Calculated properties

crystal; space group; system; expt.; method; remark; result
ZnSnS2; P4mm; -; -; MS2; doubtful; near-Fermi-level density of states (DOS, window half-width ≈ 0.2 eV) 0.134 states/eV per atom
Ga1 Pt2 Sb1; Pmn21; ε_biax = +2.4% in the (001) plane; -; RPBE; -; near-Fermi-level density of states (DOS, window half-width ≈ 0.2 eV) 0.267 states/eV per atom
B2 Li1 Zn1; P-6m2; at p = 4 GPa; -; PBEsol; -; near-Fermi-level density of states (DOS, window half-width ≈ 0.2 eV) 0.146 states/eV per atom
N2 Nb1 Ti1; P4/mmm; -; -; r2SCAN; -; "near-Fermi-level density of states (DOS, window half-width ≈ 0.2 eV) 0.432 states/eV per atom; mean Fermi velocity ⟨v_F⟩ 8.168 10⁵ m/s"
Ag1 In1 O1; Cmme; -; -; PBEsol; -; near-Fermi-level density of states (DOS, window half-width ≈ 0.2 eV) 0.104 states/eV per atom
C2 Ge2 Pb1 Si3; Cmm2; -1% axial strain in the [001] direction; -; PBE; -; "near-Fermi-level density of states (DOS, window half-width ≈ 0.2 eV) 0.320 states/eV per atom; energy relative to the unstrained structure 0.535 meV per atom; tension-positive uniaxial stress -0.847 GPa"
B2 CuSc; -; -; -; PBE; -; "near-Fermi-level density of states (DOS, window half-width ≈ 0.2 eV) 0.701 states/eV per atom; mean Fermi velocity ⟨v_F⟩ 4.818 10⁵ m/s; G_Hill 40.71 GPa; VRH Young's modulus 105.8 GPa; C11 130.9 GPa; C12 66.71 GPa"
Ca1 Mn2 P2; P-3m1; at the lattice parameters of SrMn2P2; Ca1 Mn2 P2 (P-3m1): ordered moment = 4.2 μB (for Mn, give or take 0.5, at a low temperature, by neutron diffraction, on a single crystal); PBEsol; -; "near-Fermi-level density of states (DOS, window half-width ≈ 0.2 eV) 0.673 states/eV per atom; spin polarization near the Fermi level 19.00 %; highest spin magnetic moment among all atomic sites 1.896 μB"
Pd3Fe; Pm-3m; on the lattice of Ni3Fe; unstrained Pd3Fe (Cu3Au type, Pm-3m): ordered moment = 2.73 μB (for Fe, 300 K, neutron diffraction and magnetization); optB88-vdW; -; "near-Fermi-level density of states (DOS, window half-width ≈ 0.2 eV) 0.915 states/eV per atom; mean Fermi velocity ⟨v_F⟩ 3.044 10⁵ m/s; spin polarization near the Fermi level -52.87 %; highest spin magnetic moment among all atomic sites 2.937 μB"
CsCl-type AuMg; -; +3.6% axial strain in the [001] direction; -; SCAN; -; "near-Fermi-level density of states (DOS, window half-width ≈ 0.2 eV) 0.264 states/eV per atom; mean Fermi velocity ⟨v_F⟩ 14.27 10⁵ m/s; tension-positive uniaxial stress 1.669 GPa"
I2 Mo1 P2 W1; P-6m2; -; -; LDA (VWN); -; near-Fermi-level density of states (DOS, window half-width ≈ 0.2 eV) 0.661 states/eV per atom
alpha-ThSi2-type LaSi2; I41/amd; +4.5% shear strain between [110] and [001]; -; PBE; -; "near-Fermi-level density of states (DOS, window half-width ≈ 0.2 eV) 0.499 states/eV per atom; energy relative to the unstrained structure 5.816 meV per atom; σ_shear 1.873 GPa"
Co1 Cu1 Zr2; Pm; uniaxial strain ∥ [001]: +1.5%, transverse dimensions constant; -; LDA; -; "near-Fermi-level density of states (DOS, window half-width ≈ 0.2 eV) 0.904 states/eV per atom; mean Fermi velocity ⟨v_F⟩ 2.263 10⁵ m/s"
Fe1 Sb2; Pnnm; -; -; PBEsol; -; "near-Fermi-level density of states (DOS, window half-width ≈ 0.2 eV) 0.901 states/eV per atom; spin polarization near the Fermi level -68.49 %; highest spin magnetic moment among all atomic sites 1.090 μB"
O1 Ti1; Fm-3m; -; -; SCAN; -; "near-Fermi-level density of states (DOS, window half-width ≈ 0.2 eV) 0.591 states/eV per atom; mean Fermi velocity ⟨v_F⟩ 5.937 10⁵ m/s"
C2 Si1 Ta1; R3m; -; -; PBEsol; -; "near-Fermi-level density of states (DOS, window half-width ≈ 0.2 eV) 0.385 states/eV per atom; mean Fermi velocity ⟨v_F⟩ 3.719 10⁵ m/s; orientationally averaged unscreened plasma frequency 3.835 eV; free-carrier plasma energy in the ab plane 3.804 eV; bare c-axis plasma frequency ω_p,c 3.896 eV; ⟨ρλ⟩ (orientational average) 14.96 10⁻¹⁶ Ω m²"
Hg1 Ni1 Si4; P4/mmm; at p = 6 GPa; -; PBE; -; near-Fermi-level density of states (DOS, window half-width ≈ 0.2 eV) 0.432 states/eV per atom
Pb2Si3C2Ge3; R3m; -; -; PBE; -; near-Fermi-level density of states (DOS, window half-width ≈ 0.2 eV) 0.201 states/eV per atom
hcp Zn; P63/mmc; -; -; r²SCAN+rVV10; -; "near-Fermi-level density of states (DOS, window half-width ≈ 0.2 eV) 0.171 states/eV per atom; mean Fermi velocity ⟨v_F⟩ 15.26 10⁵ m/s"
L10 PtPd; -; (001) biaxial strain, ε_∥ = +1.5%, ε_⊥ = 0; -; LDA; -; "near-Fermi-level density of states (DOS, window half-width ≈ 0.2 eV) 1.979 states/eV per atom; mean Fermi velocity ⟨v_F⟩ 3.122 10⁵ m/s"
Bi1 Ca3 P1; Pmm2; -; -; PBEsol; -; near-Fermi-level density of states (DOS, window half-width ≈ 0.2 eV) 0.358 states/eV per atom
CoNi2TeO6; R3; -; -; PBEsol; doubtful; near-Fermi-level density of states (DOS, window half-width ≈ 0.2 eV) 0.599 states/eV per atom
C1 Hf1 N2 Ti2; Imm2; -; -; PBE; -; near-Fermi-level density of states (DOS, window half-width ≈ 0.2 eV) 0.361 states/eV per atom
Ga1 Ni3 Sb1 Zn3; Amm2; (001) biaxial strain, ε_∥ = +2.4%, ε_⊥ = 0; -; WC; -; near-Fermi-level density of states (DOS, window half-width ≈ 0.2 eV) 0.429 states/eV per atom